Computed values

Ge4BiSb3Te10 (Pm) was studied in PET-OMat-S (machine-learned potential), where its ω_max(Γ) of the simulation cell equals 169.6 1/cm and its Ge2Sb2Te5–Ge2Bi2Te5 mixing energy (Cm endmembers as reference) equals 0.883 meV/atom.

Within DFT (LDA), CaF2-type nickel disilicide is found to have a lattice constant a of 5.358 Å. Experimentally, it has a = 5.406 Å (cubic Fm-3m, diffraction).

VGe2Sb (R3m) was studied in DFT-PBEsol, where its density of electronic states g(E) within roughly 0.2 eV on either side of the Fermi level equals 0.750 states/eV per atom and its average electron speed at the Fermi level equals 2.505 10⁵ m/s.

Within revTPSS, a neutral Ga vacancy (VGa) in ordered Ga0.5Al1.5O3 (R3) (40-atom simulation cell) is found to have a cell spin magnetic moment of 3 Bohr magnetons and a largest local spin magnetic moment μ_spin of 0.427 Bohr magnetons.

Within DFT-PBE, L10 NiFe is found to have a density of electronic states g(E) within roughly 0.4 eV on either side of the Fermi level of 0.773 states/eV per atom, a spin polarization P close to the Fermi level of -25.27 % and a largest local spin magnetic moment μ_spin of 2.563 Bohr magnetons. Experimentally, Fe0.5Ni0.5 (alloy, Fm-3m) has an ordered moment of 2.6 μB (for Fe, neutron diffraction and magnetometry).

N incorporated on the O sublattice (NO) (next to 3 Na and 1 Te) in Na2TeO (P31m) (16.7% N-doped) was studied in DFT-PBE (remark: doubtful: the moment doesn't fit the electron count, so bands are partly filled on this k-mesh), where its cell spin magnetic moment equals 1.101 Bohr magnetons and its largest local spin magnetic moment μ_spin equals 0.457 Bohr magnetons.

Within DFT (LDA), Ni3Sn4 (C2/m) (remark: doubtful: it includes the strain energy of another functional's geometry) is found to have a heat of formation of -0.29 eV atom⁻¹. Experimentally, Ni3Sn4 (C2/m) has a formation enthalpy of -177.3 kJ/mol, or -0.2625 eV/atom.

Within DFT-PBEsol, a neutral As vacancy in AlGaPAs (Pmm2) (32-atom cell) is found to have an average displacement of first-nearest-neighbor atoms away from the defect site of -0.282 Å and a largest displacement of a host atom of 0.450 Å.

Within DFT-HSE06, the In3P2Sb(11-20) surface (P3m1) (thickness t = 6.6 Å) is found to have a theoretical E_g^dir of 1.230 eV.

Within r2SCAN0, W2SSe2Te (P3m1) is found to have a theoretical largest spacing between adjacent energy levels near the Fermi level of 1.867 eV and a theoretical highest occupied to lowest unoccupied eigenvalue gap of 1.867 eV.

Within DFT-PBEsol, C substituting for N (site 1 of 3) in TaNb4N5 (P-6m2) (1 in 20) is found to have a substitution energy E_sub of 1.92 eV.

Within PBE0@PBE, the (010) surface of HfZrO4 (P21/m) (3.6 Å film) is found to have an ionisation energy of 7.65 eV.

the C11b tungsten disilicide(001) surface (thickness t = 11.7 Å) was studied in r2SCAN+SOC (remark: doubtful: it includes the strain energy of another functional's geometry), where its E_surf equals 2.68 J m⁻².

Within r2SCAN+rVV10, a neutral O vacancy (VO) in PbSnAg5O6 (P312) (26-atom supercell, elemental reference states) (remark: doubtful: it includes the strain energy of another functional's geometry) is found to have a defect formation energy of 2.07 eV.

Within DFT-PBEsol, a (001)-oriented slab of nickel monosilicide (approx. thickness 11 Å, Pd instead of the outermost Ni) is found to have a mean nearest-neighbor separation of 2.277 Å, a thickness t measured between outermost atomic centres of 10.05 Å and a nearest-neighbor distance between a substituted site and the rest of the film of 2.404 Å.

Within rev-vdW-DF2, a neutral Mo vacancy in PtMoSe3Te (P3m1) (24-atom cell) is found to have a density of electronic states g(E) within roughly 0.4 eV on either side of the Fermi level of 0.721 states/eV per atom.